First-principles data

With r²SCAN, we obtain for a (110)-oriented surface of NbVMn2 intermetallic in #123 (6.2 Å film) (remark: doubtful) a N(E) within ~0.2 eV of EF of 0.598 states/eV per atom, a near-EF spin polarization of -4.46 % and a largest atomic spin magnetic moment of 3.119 Bohr magnetons.

With GGA-PBEsol, we obtain for the point defect Hf_Zr (7-fold site) in Zr5Sn4 intermetallic in #193 (1 in 20) a N(E) within ~0.4 eV of EF of 0.589 states/eV per atom.

With vdW-DF, we obtain for Sc3RhCo2 intermetallic in #123 (remark: doubtful: it includes the strain energy of another functional's geometry) a formation enthalpy of -0.6 eV/atom.

With r2SCAN+D3(BJ), we obtain for ordered ZrIBr0.25Cl0.75 in #1 an incompressibility of 25 GPa.

With r²SCAN, we obtain for the point defect In_Si in Mo4C3Si in #25 (1 in 4) a lattice constant a of 2.961 angstrom, a unit-cell edge length b of 6.071 angstrom, a c-axis length of 5.243 angstrom, a mean dopant-site bond length (CN = 6) of 2.520 angstrom and a change in cell volume per atom of 2.157 %.

With r²SCAN, we obtain for a (100) film of Ti2Pt (about 8 Å thick) an electron work function of 3.7 eV.

With SCAN, we obtain for cesium thallium antimonide (Cs2TlSb) in #11 a computed largest spacing between adjacent energy levels near the Fermi level of 0.494 eV and a computed E_LUMO − E_HOMO of 0.494 eV.

Calculations on the (010) surface of Ga2AlB2As5 in Cm (7.4 Å film) with TM yield an ionisation energy of 5.2 eV.

Calculations on a (100)-oriented surface of barium copper oxide (Ba2Cu3O5) in #65 (4.0 Å film) with r²SCAN yield a surface energy σ of 0.8 J/m².

Calculations on a (101)-oriented surface of yttrium tetraboride (YB4) in #127 (3.5 Å film) with HSE yield a N(E) within ~0.2 eV of EF of 0.304 states/eV per atom.

Calculations on Cd substituting for In (site 2 of 4) in Ni6CuIn5 in P-6m2 (1 in 15) with r²SCAN yield a ΔE_sub of 0.5 eV.

Calculations on a (11-20)-oriented surface of hafnium zinc nitride (Hf2ZnN) in #166 (9.6 Å film) with HSE yield a N(E) within ~0.2 eV of EF of 0.368 states/eV per atom.

With HSE, we obtain for the (100) surface of In2AlNP2 in Imm2 (9.4 Å film) a surface energy σ of 0.5 J/m².

Calculations on Zn substituting for In in InAu2Sb in Pm (1 in 8) with HSE yield a N(E) within ~0.4 eV of EF of 0.347 states/eV per atom.

Measurements on BiSCl (Pnma) find a band gap of 1.9 eV (powder). With evGW@r2SCAN, we obtain for demicheleite-(Cl) (BiSCl) in Pnma a computed largest spacing between adjacent energy levels near the Fermi level of 2.968 eV and a computed E_LUMO − E_HOMO of 2.968 eV.

With r²SCAN, we obtain for the point defect Ti_Sr^0 in ordered SrZr0.5Ti0.5O3 in #87 (30-atom cell) a total magnetization of the cell of 2.002 Bohr magnetons and a largest atomic spin magnetic moment of 0.921 Bohr magnetons.